Ga3BP3Sb in Amm2, orthorhombic, lattice fixed to that of Al3BP3Sb by DFT-PBEsol (remark: doubtful) -> static dielectric constant κ 13.7
MgAg2SiS4 in I-42m, at 4 GPa by DFT (LDA) -> static dielectric constant κ 8.4
MgTe in F-43m, cubic by PBEsol+D3(BJ)-ATM -> static dielectric constant κ 7.7 [experiment: MgTe (β, wurtzite, P63mc): static permittivity = 6.1]
ScSO in Cm, monoclinic by DFT-PBEsol -> static dielectric constant κ 19.6
chalcopyrite ZnSiP2 in I-42d, tetragonal, under uniaxial strain of -1% in the [110] direction by DFT-PBEsol (remark: doubtful) -> static dielectric constant κ 12.5 [experiment: unstrained ZnSiP2 (I-42d): static permittivity = 11.52 (average over crystal directions)]
K3RbGe2As4 in Cm, monoclinic, under uniaxial strain of -2% in the [100] direction by DFT-r2SCAN (remark: doubtful) -> static dielectric constant κ 10.7
Mg4ZnS2Se3 in Imm2, orthorhombic, +0.75% (001) biaxial strain by DFT-PBEsol -> static dielectric constant κ 7.6
CaBiO3 in R3, rhombohedral by r2SCAN+D3(BJ)-ATM -> static dielectric constant κ 17.8
KNa2LaI6 in R3, rhombohedral, +1% (0001) biaxial strain by DFT-r2SCAN -> static dielectric constant κ 6.6
Cd2HgZnS4 in Pmm2, orthorhombic by DFT-PBEsol (remark: doubtful) -> static dielectric constant κ 12.1
Ba2LaNbO6 in C2/m, +1% uniaxial strain along [010] by DFT-PBEsol -> static dielectric constant κ 54.6 [experiment: unstrained Ba2LaNbO6 (C2/m): static permittivity = 45 (Hakki-Coleman resonator)]
Na6OSe2 in P-3m1, trigonal by r2SCAN+D4 -> static dielectric constant κ 13.5
RbHS in P21/m, monoclinic, -1.5% (010) biaxial strain by DFT-r2SCAN -> static dielectric constant κ 5.7
CsK2Rb2F5 in C2/m, -3% uniaxial strain along [001] by DFT-PBEsol -> static dielectric constant κ 7.6
NaGaSnO4 in I-4 by DFT-PBEsol -> static dielectric constant κ 6.9
K3BP2 in C2/c by r2SCAN+D3(BJ)-ATM -> static dielectric constant κ 8.1